First-principles data

Within DFT (r2SCAN), YAg2Si2 in I4/mmm is found to have a density of 6.53 g/cm³, an energy above competing phases of -24 meV/atom and a states at Fermi level of 0.19 per eV per atom.
Al4SiP2S in I-42m was studied in HSE06+D3, where its formation energy equals -0.53 eV per atom.
Hf5Sn2Te3S9 in Cm was studied in DFT (r2SCAN), where its volume equals 28.0 Å³ per atom.
La3MnPO3Te in P4/nmm was studied in DFT (r2SCAN), where its formation energy equals -2.83 eV per atom.
Within DFT (r2SCAN), NbMo2N2 in P63/mmc (no spin) is found to have a bulk modulus of 324 GPa.
Lu2IrO5 in C2/m was studied in DFT (r2SCAN), where its shear modulus equals 66 GPa and its Young's modulus equals 176 GPa.
Gd6WO12 in R-3 was studied in r2SCAN+U, where its volume equals 14.1 Å³ per atom.
AlTaO4 in I41md was studied in DFT (r2SCAN), where its calculated band gap equals 3.22 eV.
Within DFT (r2SCAN), TlSr(NO2)3 in Cm is found to have a magnetic moment of 0.00 μB per atom.
Y3Pt4Si4 in Immm was studied in DFT (r2SCAN), where its density equals 9.91 g/cm³, its energy above competing phases equals 66 meV/atom, its cohesive energy equals 6.06 eV/atom and its states at Fermi level equals 0.31 per eV per atom.
Within DFT (r2SCAN), Ti7AlH2 in P4/mmm is found to have a volume of 13.8 Å³ per atom.
Within DFT-PBE, Li2MnSiO4 in Cmc21 is found to have a volume of 10.8 Å³ per atom. Measurements on Li2MnSiO4 (Pmn21) find a volume of 10.52 Å³/atom (295 K, diffraction).
V2(BO3)(CO3) in P2/c was studied in DFT (r2SCAN), where its formation energy equals -2.07 eV per atom.
Within r2SCAN, of the electrons alone, K2AgAuO4 in Immm is found to have a refractive index of 1.921 and a birefringence of 0.821.
alpha″-Fe8N was studied in DFT (r2SCAN), where its density equals 7.58 g/cm³, its energy above competing phases equals -27 meV/atom, its cohesive energy equals 4.74 eV/atom and its states at Fermi level equals 0.36 per eV per atom. As measured, it has a density of 7.5 g/cm³ (x-ray density).
Cs2UTiSe6 in P-3m1 was studied in DFT (r2SCAN), where its volume equals 33.3 Å³ per atom.
Within hybrid DFT (HSE06), Tl6HgO4 in P-3m1 is found to have a calculated least direct gap of 1.37 eV.
Mn2SnO6 in P42/mnm was studied in a test of r2SCAN+U's magnetic order (no splitting calculated), where its mean altermagnetic splitting in HSE06 equals 0.000 eV.
Within r2SCAN0, alpha-cristobalite SiO2 is found to have a volume of 14.4 Å³ per atom. Experiment gives it a volume of 14.27 Å³/atom (diffraction).
AlMoCl6 in P-31m was studied in r2SCAN+rVV10, where its formation energy equals -1.56 eV per atom.
Within r2SCAN+U, Al3CrO6 in C2/m is found to have a volume of 9.5 Å³ per atom.
Within DFT (r2SCAN), CsP3O8 in P1 is found to have a formation energy of -2.25 eV per atom.
Within DFT-PBE, CaLa2Te4 in R-3m is found to have a magnetic moment of 0.00 μB per atom.
Ag3TaS4 in P-43n was studied in hybrid DFT (HSE06), where its calculated band gap equals 1.60 eV.
Within r2SCAN+D3, TeSe2 in P2 is found to have a magnetic moment of 0.00 μB per atom.
Y2NiAl in Amm2 was studied in DFT (r2SCAN), where its volume equals 22.8 Å³ per atom.
Within DFT (r2SCAN), Cu2MnFeS4 in Pmn21 is found to have a magnetic moment of 0.00 μB per atom.
Sr2CoO3F in P4/nmm was studied in DFT-PBE, where its volume equals 13.9 Å³ per atom.
Within DFT-PBE, Nb6C3Te5 in Cm is found to have a calculated band gap of 0.00 eV.
Within r2SCAN linear response, CoNi5 in P-62m (transition: Curie) is found to have a mean-field Curie temperature by linear response of 1566 K and a Curie-Weiss temperature by linear response of 1566 K.
Rb2Mn(SO4)F3 in P21/c was studied in r2SCAN+U+rVV10, where its formation energy equals -2.41 eV per atom.
Within r2SCAN+rVV10, Li4Ca3V2N6 in C2/m is found to have a formation energy of -1.17 eV per atom.